First-principles data

As measured, GaAl2N3 (alloy, P63mc) has a band gap of 4.87 eV (film, optical transmittance and reflectance).
Q: What does r2SCAN give for GaAl2N3 [Imm2] (-1% biaxial strain in the (001) plane)?
A: The theoretical bandgap is 3.80 eV.

Q: What does DD-r2SCANH give for monoclinic Zn2Cd2SSe2Te [No. 8]?
A: The theoretical bandgap is 1.75 eV.

Task: estimate the HISS result for TiAuIn2 [P4/mmm].
Answer: theoretical bandgap 0.00 eV

Q: What does HSE06 give for tetragonal Ga2Se2Te [No. 109]?
A: The theoretical bandgap is 2.66 eV.

Task: estimate the rMS-RPBEl result for Ag5Cu3 [P4/mmm] (+0.75% uniaxial strain along [110]).
Answer: theoretical bandgap 0.00 eV

Task: estimate the r2SCAN result for monoclinic LuWO4 [No. 13] (at 20 GPa).
Answer: theoretical bandgap 0.00 eV

When Ta2Co (I4/mcm) is measured, the band gap is 0 eV (C16, a metal, no gap).
Q: What does vdW-DF-cx give for tetragonal Ta2Co [No. 140]?
A: The theoretical bandgap is 0.00 eV.

Q: What does r2SCAN give for V4Rh4Zn3In [I4mm]?
A: The theoretical bandgap is 0.00 eV.